{"formula": "monoclinic Ta3SBr7", "sg": "No. 8", "case": "+1.5% [010] uniaxial strain", "xc": "LDA", "theoretical band gap [eV]": 0.76}
{"formula": "PdSn3P4", "sg": "Fmm2", "xc": "HSE06", "theoretical band gap [eV]": 0.00}
{"formula": "rhombohedral Sn2Ge3Se3Te2", "sg": "No. 166", "xc": "HSE06", "theoretical band gap [eV]": 0.19}
{"formula": "ζ-V4C3", "xc": "OFR2", "theoretical band gap [eV]": 0.00}
{"formula": "monoclinic TiHfZrTaSe8", "sg": "No. 8", "case": "under an applied pressure of 2 GPa", "xc": "r2SCAN+rVV10", "theoretical band gap [eV]": 0.00}
{"formula": "hexagonal NaScTe2", "sg": "No. 194", "xc": "HSE06", "theoretical band gap [eV]": 1.38, "experiment": "NaScTe2 (R-3m): band gap 1.2 eV (powder, optical absorption)"}
{"formula": "hexagonal Nb2VMn3", "sg": "No. 194", "case": "↑↑ spin arrangement", "xc": "WC", "theoretical band gap [eV]": 0.00}
{"formula": "1T-VS2", "sg": "No. 164", "xc": "LDA", "theoretical band gap [eV]": 0.00}
{"formula": "Ni2CuAuSe8", "sg": "C2/m", "xc": "rev-vdW-DF2", "theoretical band gap [eV]": 0.00}
{"formula": "orthorhombic Sr3NbN3", "sg": "No. 63", "xc": "TASK", "theoretical band gap [eV]": 1.69}
{"formula": "cubic Ba2AlNbO6", "sg": "No. 225", "xc": "PBEsol", "theoretical band gap [eV]": 3.08}
{"formula": "tetragonal RbNa2AgO2", "sg": "No. 139", "xc": "HSE06", "theoretical band gap [eV]": 3.13}
{"formula": "monoclinic SnTa2Te5Se", "sg": "No. 8", "xc": "HSE06", "theoretical band gap [eV]": 0.00}
{"formula": "monoclinic V2Zr2S5Se3", "sg": "No. 6", "xc": "HSE06+D3(BJ)", "theoretical band gap [eV]": 0.00}
{"formula": "Ti5Mo4", "sg": "P-3m1", "xc": "HSE03", "theoretical band gap [eV]": 0.00}
{"formula": "CaZn2Bi2", "sg": "P-3m1", "xc": "HSE12s", "theoretical band gap [eV]": 0.00}
{"formula": "monoclinic Y3Sc3AsTe5", "sg": "No. 8", "xc": "HSE06", "theoretical band gap [eV]": 0.00}
{"formula": "orthorhombic InAl3N2Sb2", "sg": "No. 35", "xc": "PBEsol", "theoretical band gap [eV]": 0.00}
{"formula": "TaRhAu", "sg": "I4mm", "xc": "TPSS", "theoretical band gap [eV]": 0.00}
{"formula": "monoclinic Nb2CoAl4", "sg": "No. 8", "xc": "HSE06", "theoretical band gap [eV]": 0.00}
{"formula": "C10H8N2", "sg": "P21/c", "case": "+2% uniaxial strain along [001]", "xc": "RS-DDH", "theoretical band gap [eV]": 5.81}
{"formula": "orthorhombic perovskite SrZrO3", "sg": "No. 62", "xc": "PBE0", "theoretical band gap [eV]": 6.09}
{"formula": "monoclinic Bi2YInO6", "sg": "No. 7", "case": "biaxial ε_∥ = -1.2%, (001) plane", "xc": "HSE06", "theoretical band gap [eV]": 4.15}
{"formula": "monoclinic C2H6Zn", "sg": "No. 14", "case": "under an applied pressure of 1 GPa", "xc": "HSE06+D3", "theoretical band gap [eV]": 5.48}
{"formula": "NaAu3ZrTe4", "sg": "P-42m", "case": "-2.4% biaxial strain in the (100) plane", "xc": "LDA", "theoretical band gap [eV]": 0.61}
{"formula": "Sc4ZrHg", "sg": "P4/mmm", "xc": "HSE06", "theoretical band gap [eV]": 0.00}
{"formula": "triclinic Pb3HgSe4", "sg": "No. 1", "xc": "MS-PBEl", "theoretical band gap [eV]": 0.63}
{"formula": "rhombohedral B5AlN4P2", "sg": "No. 146", "xc": "HSE06", "theoretical band gap [eV]": 3.38}
{"formula": "orthorhombic Mn3CuAl4", "sg": "No. 47", "case": "biaxial ε_∥ = -2.4%, (001) plane", "xc": "MS-B86bl", "theoretical band gap [eV]": 0.00}
{"formula": "tetragonal Ba2Zn7Ge", "sg": "No. 115", "case": "fixed Ba2Zn7Cd cell", "xc": "optPBE-vdW", "theoretical band gap [eV]": 0.00}
{"formula": "Mn3CdGe2", "sg": "P6/mmm", "xc": "HSE06", "theoretical band gap [eV]": 0.00}
{"formula": "rhombohedral Y3AlTe6", "sg": "No. 148", "case": "under an applied pressure of 1 GPa", "xc": "GW (G0W0@HSE06)", "theoretical band gap [eV]": 1.24}